DFT results

* cubic strontium titanium trioxide (space group #221), ε = +2% along [001], all other strain components zero: vdW-DF (remark: without LO-TO splitting) top optical phonon 487 cm⁻¹ [experiment: unstrained SrTiO3 (cubic perovskite, Pm-3m): highest zone-centre phonon 546 cm⁻¹ (earlier experimental reports)]
* rutile tin(IV) oxide (space group #136), uniaxial strain ∥ [001]: -1%: SevenNet-l3i5+D3(BJ) (machine-learned potential) (remark: without LO-TO splitting) top optical phonon 746 cm⁻¹ [experiment: unstrained SnO2 (rutile, P42/mnm): highest zone-centre phonon 782 cm⁻¹ (single crystal, B2g, Raman active)]
* Pb₂YInSe₅ (space group #36): MACE-MPA-0 (machine-learned potential) (remark: without LO-TO splitting) top optical phonon 231 cm⁻¹
* gallium orthoborate (space group #167), fixed AlBO₃ cell: GGA-PBEsol (remark: without LO-TO splitting) top optical phonon 1316 cm⁻¹
* ordered Hg₀.₅Cd₀.₅Se (space group #156), 1 GPa: SevenNet-l3i5 (machine-learned potential) (remark: without LO-TO splitting) top optical phonon 174 cm⁻¹
* dicesium sodium yttrium hexachloride (space group #225): GGA-PBEsol (remark: without LO-TO splitting) top optical phonon 285 cm⁻¹ [experiment: highest zone-centre phonon 285 cm⁻¹ (Raman spectroscopy)]
* muriate of potash: GGA-PBEsol (remark: without LO-TO splitting) top optical phonon 139 cm⁻¹ [experiment: highest zone-centre phonon 145.4 cm⁻¹]
* LiCoF4 (space group P21/c), -1% uniaxial strain along [100]: MACE-MPA-0 (machine-learned potential) (remark: not the ground state; without LO-TO splitting) top optical phonon 521 cm⁻¹
* Al4PAs3 (space group Cm): GFN1-xTB (tight binding) (remark: without LO-TO splitting) top optical phonon 393 cm⁻¹
* BaMgSn₂O₆ (space group #123): MACE-MPA-0 (machine-learned potential) (remark: without LO-TO splitting) top optical phonon 762 cm⁻¹
* ScGaN2 (space group R-3m), on the lattice of ScAlN2: GGA-PBEsol (remark: without LO-TO splitting) top optical phonon 684 cm⁻¹
* dimagnesium plumbide (space group #164): EAM (force field) (remark: doubtful: it relaxed to a cell whose proportions differ from the given one's by over 8%; without LO-TO splitting) top optical phonon 219 cm⁻¹
* LiPt₂ (space group #227): CHGNet 0.3.0 (machine-learned potential) (remark: without LO-TO splitting) top optical phonon 231 cm⁻¹
* Si₃Ge₂Sn (space group #156), +3.6% biaxial strain parallel to (0001), zero out-of-plane strain: GFN1-xTB (tight binding) (remark: without LO-TO splitting) top optical phonon 352 cm⁻¹
* ZnSnSSe (space group #123): PET-MAD-S 1.6 (machine-learned potential) (remark: without LO-TO splitting) top optical phonon 125 cm⁻¹
* Co₂OS (space group #187), 10 GPa: BLYP (remark: without LO-TO splitting) top optical phonon 407 cm⁻¹
* TiHfCN (space group P4/mmm), +1.6% uniaxial strain along [001], other dimensions held: GGA-PBEsol (remark: without LO-TO splitting) top optical phonon 615 cm⁻¹
* gallium monosulfide (space group #187), fixed GaSe cell: CHGNet 0.3.0+D3(BJ) (machine-learned potential) (remark: without LO-TO splitting) top optical phonon 224 cm⁻¹ [experiment: unstrained GaS (β, P63/mmc): highest zone-centre phonon 360.6 cm⁻¹ (single crystal, 298 K, A1g, highest Raman-active mode, Raman scattering)]
* HfZr₂SiO₈ (space group #12), ε = -3% along [100], all other strain components zero: GGA-PBEsol (remark: without LO-TO splitting) top optical phonon 839 cm⁻¹
* rock-salt tin monophosphide (space group #225): PET-MAD-S 1.6 (machine-learned potential) (remark: without LO-TO splitting) top optical phonon 69 cm⁻¹
* Pb₂ZrSnO₆ (space group #123): GGA-PBE (remark: without LO-TO splitting) top optical phonon 705 cm⁻¹
* SrMnSi2 (space group I4/mmm): MACE-MPA-0 (machine-learned potential) (remark: without LO-TO splitting) top optical phonon 319 cm⁻¹
* ScN (space group Fm-3m), on the lattice of TiN: GGA-PBE (remark: without LO-TO splitting) top optical phonon 449 cm⁻¹ [experiment: ScN (Fm-3m): highest zone-centre phonon 340.7 cm⁻¹ (film, spectroscopic ellipsometry)]
* RbAuSe (space group #63): GGA-PBEsol (remark: without LO-TO splitting) top optical phonon 236 cm⁻¹
* GaAlS₃ (space group #148): GGA-PBEsol (remark: without LO-TO splitting) top optical phonon 395 cm⁻¹
* cubic caesium lead bromide: PBE+D3 (remark: without LO-TO splitting) top optical phonon 97 cm⁻¹
* full-Heusler NbFe2Al (space group Fm-3m): GGA-PBE (remark: without LO-TO splitting) top optical phonon 333 cm⁻¹
* In3GaAl2P6 (space group P3m1): GFN1-xTB (tight binding) (remark: without LO-TO splitting) top optical phonon 390 cm⁻¹
* KCdI3 (space group Pm-3m), at 6 GPa: r2SCAN meta-GGA (remark: without LO-TO splitting) top optical phonon 189 cm⁻¹
* Ni₃Ir (space group #25): SevenNet-0 (machine-learned potential) (remark: without LO-TO splitting) top optical phonon 264 cm⁻¹
* Ga2NP (space group R3m): DFT-LDA (remark: without LO-TO splitting) top optical phonon 578 cm⁻¹
* SnGeTiSiO₈ (space group #44): GGA-PBEsol (remark: without LO-TO splitting) top optical phonon 812 cm⁻¹